Calculated properties

- Al₅Ta₃ (#65): DFT (r2SCAN) G 79.6 GPa, Young's modulus of elasticity 203 GPa, Poisson's coefficient ν 0.28, crystal density 8.70 g/cm³, bulk modulus B 152 GPa, universal anisotropy index A^U 1.6
- K₂Se₂ (potassium diselenide) (#189): r²SCAN+rVV10 G 9.8 GPa, Young's modulus of elasticity 25.1 GPa, Poisson's coefficient ν 0.28, crystal density 2.90 g/cm³, bulk modulus B 19.0 GPa, universal anisotropy index A^U 0.16
- Pt₂Ca₂Si (#15): DFT (r2SCAN) G 41.2 GPa, Young's modulus of elasticity 107 GPa, Poisson's coefficient ν 0.30, crystal density 8.01 g/cm³, bulk modulus B 85.8 GPa, universal anisotropy index A^U 0.63
- MnHf₂ (#227): DFT (r2SCAN) G 61.3 GPa, Young's modulus of elasticity 152 GPa, Poisson's coefficient ν 0.24, crystal density 11.9 g/cm³, bulk modulus B 98.6 GPa, universal anisotropy index A^U 0.01
- CuSe (copper(II) selenide) (#216): DFT (r2SCAN) G 11.8 GPa, Young's modulus of elasticity 33.7 GPa, Poisson's coefficient ν 0.43, crystal density 5.88 g/cm³, bulk modulus B 77.7 GPa, universal anisotropy index A^U 1.7 [experimental value: CuSe (klockmannite, P63/mmc): density 5.99 g/cm³ (natural mineral)]
- lacunar spinel GeV₄S₈: DFT (r2SCAN) G 46.1 GPa, Young's modulus of elasticity 111 GPa, Poisson's coefficient ν 0.21, crystal density 3.77 g/cm³, bulk modulus B 63.7 GPa, universal anisotropy index A^U 0.10 [experimental value: density 3.932 g/cm³ (cubic, calculated from X-ray cell), bulk modulus 105 GPa (give or take 4, at room temperature, by x-ray diffraction under pressure, on a powder)]
- In2CrSe4 (Imma): r²SCAN+rVV10 G 16.0 GPa, Young's modulus of elasticity 44.1 GPa, Poisson's coefficient ν 0.38, crystal density 5.68 g/cm³, bulk modulus B 61.7 GPa, universal anisotropy index A^U 2.5
- In₄NiPr (#63): DFT (r2SCAN) G 35.5 GPa, Young's modulus of elasticity 91.8 GPa, Poisson's coefficient ν 0.29, crystal density 8.07 g/cm³, bulk modulus B 73.7 GPa, universal anisotropy index A^U 0.35
- Th₃PN₃ (#148): DFT (r2SCAN) G 51.7 GPa, Young's modulus of elasticity 134 GPa, Poisson's coefficient ν 0.29, crystal density 8.62 g/cm³, bulk modulus B 106 GPa, universal anisotropy index A^U 0.27
- Pd₇ZrAs₂ (#139): DFT (r2SCAN) G 43.6 GPa, Young's modulus of elasticity 120 GPa, Poisson's coefficient ν 0.38, crystal density 9.92 g/cm³, bulk modulus B 160 GPa, universal anisotropy index A^U 0.62
- Cu2NiGeO4 (P2/m): r²SCAN+U G 66.2 GPa, Young's modulus of elasticity 176 GPa, Poisson's coefficient ν 0.33, crystal density 6.21 g/cm³, bulk modulus B 160 GPa, universal anisotropy index A^U 2.4
- BiCuOS (bismuth copper oxysulfide) (#129): DFT (r2SCAN) G 37.2 GPa, Young's modulus of elasticity 98.8 GPa, Poisson's coefficient ν 0.33, crystal density 8.29 g/cm³, bulk modulus B 93.4 GPa, universal anisotropy index A^U 0.32
- AlRh₂Sc₆ (#71): DFT (r2SCAN) G 34.2 GPa, Young's modulus of elasticity 90.2 GPa, Poisson's coefficient ν 0.32, crystal density 4.48 g/cm³, bulk modulus B 83.2 GPa, universal anisotropy index A^U 0.06
- Mn₃ZnO₁₀ (#2): r²SCAN+U+rVV10 G 27.3 GPa, Young's modulus of elasticity 68.0 GPa, Poisson's coefficient ν 0.24, crystal density 3.66 g/cm³, bulk modulus B 23.7 GPa, universal anisotropy index A^U 20
- Al₉Rh₂La (#141): DFT (r2SCAN) G 56.0 GPa, Young's modulus of elasticity 144 GPa, Poisson's coefficient ν 0.29, crystal density 4.87 g/cm³, bulk modulus B 113 GPa, universal anisotropy index A^U 0.25
- moganite (silica) (#15): DFT (r2SCAN) G 29.3 GPa, Young's modulus of elasticity 63.9 GPa, Poisson's coefficient ν 0.09, crystal density 2.63 g/cm³, bulk modulus B 25.1 GPa, universal anisotropy index A^U 1.2 [experimental value: SiO2 (amorphous): Poisson's ratio 0.17; SiO2 (amorphous, vitreous): shear modulus 31 GPa (298 K), Young's modulus 73 GPa (298 K); SiO2 (phase not stated): density 2.65 g/cm³ (crystalline); SiO2 (rutile type, P42/mnm): bulk modulus 306 GPa (single crystal, Brillouin scattering)]
- WScB₃ (#63): DFT (r2SCAN) G 235 GPa, Young's modulus of elasticity 543 GPa, Poisson's coefficient ν 0.16, crystal density 8.74 g/cm³, bulk modulus B 262 GPa, universal anisotropy index A^U 0.16
- Al₂PtSr (#63): DFT (r2SCAN) G 39.0 GPa, Young's modulus of elasticity 97.5 GPa, Poisson's coefficient ν 0.25, crystal density 6.26 g/cm³, bulk modulus B 61.8 GPa, universal anisotropy index A^U 0.79
- Zn₃Ba (#166): DFT (r2SCAN) G 17.9 GPa, Young's modulus of elasticity 47.2 GPa, Poisson's coefficient ν 0.32, crystal density 5.67 g/cm³, bulk modulus B 42.7 GPa, universal anisotropy index A^U 7.4
- AlY₃O (#63): DFT (r2SCAN) G 55.0 GPa, Young's modulus of elasticity 134 GPa, Poisson's coefficient ν 0.22, crystal density 4.75 g/cm³, bulk modulus B 80.5 GPa, universal anisotropy index A^U 0.14
- Sn₄Cu₃ (#166): DFT (r2SCAN) G 30.8 GPa, Young's modulus of elasticity 82.1 GPa, Poisson's coefficient ν 0.33, crystal density 7.87 g/cm³, bulk modulus B 81.0 GPa, universal anisotropy index A^U 0.21
- CuNb₃N (#63): DFT (r2SCAN) G 81.8 GPa, Young's modulus of elasticity 219 GPa, Poisson's coefficient ν 0.34, crystal density 8.38 g/cm³, bulk modulus B 222 GPa, universal anisotropy index A^U 1.3
- Cu₂Zr₂Si₂AsP (#99): DFT (r2SCAN) G 89.2 GPa, Young's modulus of elasticity 220 GPa, Poisson's coefficient ν 0.24, crystal density 6.24 g/cm³, bulk modulus B 138 GPa, universal anisotropy index A^U 0.16
- SnPdLu (#189): DFT (r2SCAN) G 27.6 GPa, Young's modulus of elasticity 76.2 GPa, Poisson's coefficient ν 0.38, crystal density 10.6 g/cm³, bulk modulus B 100 GPa, universal anisotropy index A^U 25
- PdTa₂Se₆ (#12): r²SCAN+rVV10 G 20.9 GPa, Young's modulus of elasticity 53.8 GPa, Poisson's coefficient ν 0.29, crystal density 7.79 g/cm³, bulk modulus B 32.9 GPa, universal anisotropy index A^U 4.5
- AlZn₅Sr₆ (#65): DFT (r2SCAN) G 19.2 GPa, Young's modulus of elasticity 47.0 GPa, Poisson's coefficient ν 0.22, crystal density 4.10 g/cm³, bulk modulus B 28.3 GPa, universal anisotropy index A^U 0.39
- MoSbO₅ (#14): r²SCAN+U G 68.2 GPa, Young's modulus of elasticity 166 GPa, Poisson's coefficient ν 0.22, crystal density 5.64 g/cm³, bulk modulus B 96.7 GPa, universal anisotropy index A^U 0.60
- BiNi₂Hf₂ (#127): DFT (r2SCAN) G 58.5 GPa, Young's modulus of elasticity 154 GPa, Poisson's coefficient ν 0.32, crystal density 13 g/cm³, bulk modulus B 139 GPa, universal anisotropy index A^U 0.23
- PbGeO₃ (lead metagermanate) (#221): DFT (r2SCAN) G 120 GPa, Young's modulus of elasticity 298 GPa, Poisson's coefficient ν 0.24, crystal density 9.61 g/cm³, bulk modulus B 193 GPa, universal anisotropy index A^U 0.55 [experimental value: bulk modulus 196 GPa (powder, Birch-Murnaghan fit to diamond-anvil-cell P-V data); PbGeO3 (phase not stated): density 6.54 g/cm³ (single crystal)]
- SnRhSr (#129): DFT (r2SCAN) G 26.4 GPa, Young's modulus of elasticity 67.7 GPa, Poisson's coefficient ν 0.28, crystal density 6.62 g/cm³, bulk modulus B 50.7 GPa, universal anisotropy index A^U 0.35
- AuLaSrSi₃ (#69): DFT (r2SCAN) G 56.0 GPa, Young's modulus of elasticity 137 GPa, Poisson's coefficient ν 0.22, crystal density 6.14 g/cm³, bulk modulus B 80.5 GPa, universal anisotropy index A^U 0.21
- Ru₆Ta₇B₈ (#175): DFT (r2SCAN) G 170 GPa, Young's modulus of elasticity 430 GPa, Poisson's coefficient ν 0.27, crystal density 13.3 g/cm³, bulk modulus B 310 GPa, universal anisotropy index A^U 0.38